| crystal | space group | case | functional | n(589 nm) with excitonic effects | expt. |
|---|---|---|---|---|---|
| FrKI2 | No. 166 | (0001)-plane biaxial strain: -3% | HSE06+BSE | 1.955 | - |
| ordered Mg0.5Zn0.5S | No. 122 | - | HSE06+BSE | 2.349 | - |
| Mg3ZnO4 | Pm-3m | - | HSE06+BSE | 1.903 | - |
| Ba4Hf3SnO12 | P4/mmm | - | HSE06+BSE | 2.156 | - |
| CuCNSe | No. 160 | in the unit cell of CuCNS | G0W0+BSE | 2.378 | - |
| SrZnOTe | No. 186 | (10-10)-plane biaxial strain: -1.5% | HSE06+BSE | 2.731 | - |
| AlB2N3 | No. 115 | - | HSE06+BSE | 2.188 | - |
| α-gallium(III) oxide | - | - | HSE06+BSE | 2.087 | Ga2O3 (R-3c): refractive index = 2.01 (film, 269 nm, at 633 nm, spectroscopic ellipsometry) |
| Ca3ZnO4 | No. 65 | -1.6% uniaxial strain parallel to [001] | HSE06+BSE | 2.097 | - |
| Mg2Al2S3Te2 | No. 164 | - | HSE06+BSE | 2.719 | - |
| Ba2InO3Br | No. 129 | - | G0W0+BSE | 2.066 | - |
| Ca3SiO5 (tricalcium silicate) | No. 215 | - | G0W0+BSE | 1.829 | Ca3SiO5 (alite): refractive index = 1.718 (at 589 nm) |